Calculated properties

formula & symmetry & system & method & cell volume per atom [Å³ per atom] & measured \\
\hline
LaGeAl & P63/mmc & - & DFT (PBEsol) & 22.8 & LaGeAl (I41md): volume = 23.23 Å³/atom (diffraction) \\
S2 Te2 Ti1 W1 & P$\bar{6}$m2 & - & optPBE-vdW & 23.2 & - \\
Hg1 Mg2 O6 Zn3 & C2 & - & r2SCAN+D3(BJ)-ATM & 10.4 & - \\
H4 La4 S2 Se1 Te1 & C2/m & -0.75% biaxial strain in the (010) plane & r2SCAN meta-GGA & 19.6 & - \\
V2AlC MAX phase & P63/mmc & -1.5% biaxial strain in the (11-20) plane & HISS & 11.2 & - \\
Cu1 Hf1 Mg1 Zn1 & Imm2 & - & HSE06 hybrid DFT & 16.7 & - \\
B1 ZrN & - & -2.4% uniaxial strain along [001] & DFT-LDA & 11.4 & unstrained ZrN (Fm-3m): volume = 11.99 Å³/atom (diffraction) \\
Hg1 Mg2 S6 Zn3 & P3m1 & - & r2SCAN meta-GGA & 21.6 & - \\
hexagonal close-packed Ru & - & - & GFN1-xTB (tight binding) & 14.1 & volume = 13.57 Å³/atom (diffraction) \\
C1 O2 & R$\bar{3}$m & - & PBEsol+D3(BJ) & 13.0 & C1 O2 (Pa-3): volume = 14.82 Å³/atom (150 K, diffraction) \\
LaSn2 & Fd-3m & - & DFT (PBEsol) & 27.6 & - \\
La2 Mg1 O6 Ti1 & R$\bar{3}$ & - & SCAN & 12.1 & La2 Mg1 O6 Ti1 (P21/c): volume = 12.10 Å³/atom (diffraction) \\
ordered GaP$_{0.4}$Sb$_{0.6}$ & R3m & - & PBE0-1/3 & 25.1 & - \\
Ga2 Ge1 Te1 & I$\bar{4}$2d & - & HSE06 hybrid DFT & 26.8 & - \\
ordered VSi$_{0.75}$Ge$_{0.25}$ & R3 & - & PET-OMAD-S (machine-learned potential) & 13.2 & - \\
ordered HgS$_{0.5}$Se$_{0.5}$ & I$\bar{4}$2d & - & DFT-LDA & 26.5 & - \\
CdZn3S4 & R3m & - & r2SCAN meta-GGA & 20.9 & - \\
Ga2 Ge1 O6 Zn1 & P$\bar{3}$m1 & - & DFT-LDA & 10.7 & - \\
ordered In$_{2.5}$Ga$_{0.5}$S$_4$ & I$\bar{4}$ & at 2 GPa & r2SCAN meta-GGA & 22.4 & - \\
ordered Cd$_{0.6}$Mg$_{0.4}$Se$_{0.4}$Te$_{0.6}$ & R3m & - & AM05 & 32.0 & - \\
Br2 I4 Li5 Na1 & Cmmm & - & r2SCAN meta-GGA & 26.3 & - \\
Ag1 Al1 Se4 Sn1 & I$\bar{4}$ & - & BEEF-vdW & 28.9 & - \\
Ga2 P1 Zr6 & P$\bar{6}$2m & - & PET-MAD-S 1.6 (machine-learned potential) & 20.1 & - \\
H4 Pd1 Rb2 & P4$_2$/mnm & - & r2SCAN meta-GGA & 21.1 & volume = 20.60 Å³/atom (diffraction) \\